{"compound": "D022 vanadium trialuminide", "method": "MACE-MPA-0 (machine-learned potential)", "atomic volume [Å^3/atom]": 14.2}
{"compound": "NiCo2Se4", "space_group": "No. 227", "method": "PBEsol", "atomic volume [Å^3/atom]": 16.4}
{"compound": "palladium diphosphide (PdP2)", "space_group": "No. 15", "system": "biaxial ε∥ = +0.5%, (001) plane", "method": "PBEsol", "atomic volume [Å^3/atom]": 16.5}
{"compound": "YScV2Si4S4", "space_group": "I4mm", "system": "+0.8% biaxial strain in the (001) plane", "method": "r²SCAN", "atomic volume [Å^3/atom]": 16.3}
{"compound": "SbGa2AlN4", "space_group": "No. 111", "method": "revPBE", "atomic volume [Å^3/atom]": 13.7}
{"compound": "alpha-LiAlO2", "space_group": "R-3m", "system": "+2.4% uniaxial strain along [1-100]", "method": "CHGNet 0.3.0+D3(BJ) (machine-learned potential)", "atomic volume [Å^3/atom]": 8.1, "observed": "unstrained LiAlO2 (P41212): volume 10.43 Å³/atom (345 K, diffraction)"}
{"compound": "Cd4SSeTe2", "space_group": "No. 6", "system": "at 2 GPa", "method": "MACE-MPA-0 (machine-learned potential)", "atomic volume [Å^3/atom]": 30.7}
{"compound": "GdRhGa", "space_group": "No. 62", "method": "PBE+U", "atomic volume [Å^3/atom]": 19.6}
{"compound": "B1 zirconium mononitride", "method": "PBE+D2", "atomic volume [Å^3/atom]": 12.1, "observed": "volume 11.99 Å³/atom (diffraction)"}
{"compound": "YCrSi2O7", "space_group": "Cmme", "method": "PBE+U", "atomic volume [Å^3/atom]": 10.8}
{"compound": "cubic Laves phase MgZn2", "method": "PBEsol", "atomic volume [Å^3/atom]": 15.9, "observed": "MgZn2 (P63/mmc): volume 16.23 Å³/atom (diffraction)"}
{"compound": "MgHgSeTe", "space_group": "No. 160", "system": "uniaxial strain ε = -3% along [1-100]", "method": "PBEsol", "atomic volume [Å^3/atom]": 30.2}